Computed values

1. Hf2SrBaO6 (space group P4/mmm, #123): HSE06 calculated direct band gap 5.514 eV
2. BeGeCTe (space group I2_12_12_1, #24): PBE (remark: doubtful) mean density of states in a window of roughly ±0.2 eV centred on E_F 0.121 states/eV per atom
3. Ni2PtCo3Fe2 (space group Pmmm, #47), biaxial ε_∥ = -3%, (001) plane: EAM (force field) volume 11.2 Å3/atom
4. WZrC (space group P3m1, #156): SCAN calculated band gap 0.00 eV
5. InLuO3 (space group P3m1): r2SCAN calculated band gap 2.29 eV
6. rock-salt RbF (space group Fm-3m, #225): PBE volume 23.7 Å3/atom [lab value: volume = 22.43 Å³/atom (diffraction)]
7. ZnLi6O4 (space group P4_2/nmc, #137), biaxial ε_∥ = +1.5%, (001) plane: RPBE volume 10.0 Å3/atom
8. Fe4Ho3Ge4 (space group Immm, #71): PBE enthalpy of formation -0.50 eV atom⁻¹
9. WTaS4 (space group P-6m2, #187), biaxial ε_∥ = +1%, (0001) plane: PBE+D3(BJ) mean density of states in a window of roughly ±0.2 eV centred on E_F 0.391 states/eV per atom, strain energy 2.921 meV per atom, mean in-plane stress σ_∥ (positive = tensile) 2.732 GPa
10. NiFe (space group P4/mmm), +2.25% shear strain between [001] and [110]: PBE mean density of states in a window of roughly ±0.2 eV centred on E_F 1.154 states/eV per atom, spin polarization ratio near the Fermi energy -57.66 %, largest local magnetic moment (spin contribution) 2.517 μ_B, strain energy 1.371 meV per atom, shear component of the stress tensor 1.789 GPa [lab value: unstrained Fe0.5Ni0.5 (alloy, Fm-3m): ordered moment = 2.6 μB (for Fe, neutron diffraction and magnetometry)]
11. Ta3ZrC4 (space group C2/m, #12), biaxial ε_∥ = +0.5%, (001) plane: r2SCAN volume 11.6 Å3/atom
12. BeS (space group P42/mnm): r2SCAN volume 15.1 Å3/atom
13. Co3Fe5 (space group C2/m, #12): MEAM (force field) volume 11.5 Å3/atom
14. AlCu2Ni (space group Cmmm, #65), +3% biaxial strain in (010), no Poisson relaxation: PBE mean density of states in a window of roughly ±0.2 eV centred on E_F 0.551 states/eV per atom, average Fermi velocity 4.501 10⁵ m/s, strain energy 18.02 meV per atom, mean in-plane stress σ_∥ (positive = tensile) 7.567 GPa
15. Ga2NAs (space group Pm, #6), with the lattice vectors of Ga2NP: PBEsol average nearest-neighbour interatomic distance 2.067 Å, mean bond length between the As site and its 4 nearest neighbours 2.330 Å
16. ordered Ge0.5Si2.5N4 (space group Pm, #6), [010], [001] shear strain component = +6.75%: PET-OMat-S+D3(BJ) (machine-learned potential) strain energy 13.93 meV per atom, shear component of the stress tensor 6.280 GPa